K6OPo2 (space group No. 164) by r²SCAN => lowest optical-branch frequency at the BZ center (negative for an imaginary mode) 45.35 1/cm, mean electronic dielectric constant ε∞ 4.037, mean long-wavelength refractive index 2.009
MgSnP2 (space group I-42d) by r²SCAN => atomic volume 25.0 A^3/atom
Mg3Te2Cl2 (space group I213) by PBEsol+D3 => atomic volume 24.0 A^3/atom
TiGeSi (space group No. 123), keeping the WGeSi lattice by r²SCAN => nearest-neighbor distance averaged over all atoms 2.598 Å, mean bond length between the Ti site and its 10 nearest neighbours 2.666 Å
Zr2Zn2Sn (space group No. 65) by GGA-PBEsol => atomic volume 18.3 A^3/atom
PbMnBr2I2 (space group No. 12) by MACE-MPA-0+D3(BJ) (machine-learned potential) => bulk elastic modulus 15 GPa
Sr4SnTe5 (space group No. 139), +0.75% uniaxial deformation along [001] by GGA-PBEsol => lowest optical-branch frequency at the BZ center (negative for an imaginary mode) -51.18 1/cm
Lu2Ga2P2SbAs (space group P2) by GGA-PBEsol (remark: without LO-TO splitting) => highest-frequency Γ mode without LO–TO splitting 358 1/cm
W2IrRu (space group I4/mmm) by GGA-PBEsol => bulk elastic modulus 347 GPa
In5SnBiSb2Te (space group No. 1) by DFT-LDA (remark: doubtful: it includes the strain energy of another functional's geometry) => ΔEf -0.08 eV atom⁻¹
rhombohedral BaBiO3, -1.6% uniaxial deformation along [0001] by r²SCAN => atomic volume 16.5 A^3/atom [experiment: unstrained BaBiO3 (R-3): volume 16.52 Å³/atom (diffraction)]
InAsO4 (space group I41/amd) by r²SCAN => unit cell dimension a 6.836 Å, c lattice constant 6.203 Å, ρ_calc 5.815 g/cm3, nearest-neighbor distance averaged over all atoms 1.774 Å
Ba3Cd3SbAs2H3 (space group No. 146) by r²SCAN => calculated bandgap 1.39 eV
Cd3ZnSe3Te (space group No. 8) by Stillinger-Weber (force field) => bulk elastic modulus 55 GPa
TiIn (space group No. 123) by r²SCAN => product of resistivity and electron mean free path in the ab plane 10.86 10⁻¹⁶ Ω m², ρλ along the c-axis 16.23 10⁻¹⁶ Ω m²
Hf2ZrCN2 (space group No. 156), +1.5% uniaxial deformation along [11-20] by r²SCAN => atomic volume 12.2 A^3/atom
InGa2P2Sb (space group No. 44), -2.25% uniaxial deformation along [010] by GGA-PBEsol => lowest optical-branch frequency at the BZ center (negative for an imaginary mode) 38.64 1/cm
InAl5PAs5 (space group No. 25), at a pressure of 8 GPa by r²SCAN => calculated bandgap 1.48 eV
HfTiN2O (space group No. 107), under biaxial strain of +1.6% in the (110) plane, other dimensions fixed by BLYP+U => lowest optical-branch frequency at the BZ center (negative for an imaginary mode) 162.8 1/cm, mean electronic dielectric constant ε∞ 6.497, mean long-wavelength refractive index 2.549
MgCdSi2SbP3 (space group P1) by r²SCAN => effective mass of electrons 0.33 m₀
cubic SrCl2 by GGA-PBEsol => modulus of rigidity (Hill average) 15.03 GPa, aggregate Young's modulus Y (VRH) 39.89 GPa, c11 73.03 GPa, c12 21.01 GPa, c44 10.20 GPa, Voigt-Reuss-Hill Poisson ratio ν_VRH 0.327 [experiment: shear modulus 14.41 GPa (fluorite, single crystal, 298 K, isotropic Hill average from single-crystal elastic constants, Brillouin scattering), C11 70.2 GPa, C12 17.3 GPa (195 K, ultrasonic pulse echo), C44 9.45 GPa (fluorite, single crystal, 300 K, ultrasonic), Poisson's ratio 0.313 (fluorite, single crystal, 300 K, isotropic Hill average from single-crystal elastic constants, ultrasonic pulse)]
Cu4Zn2Si2Se5S3 (space group No. 1) by DFT-LDA => calculated bandgap 0.93 eV
Pb5Si3 (space group No. 6) by DFT-LDA (remark: doubtful: it includes the strain energy of another functional's geometry) => ΔEf 0.47 eV atom⁻¹
AgSO4 (space group No. 82) by GGA-PBEsol => lowest optical-branch frequency at the BZ center (negative for an imaginary mode) -36.26 1/cm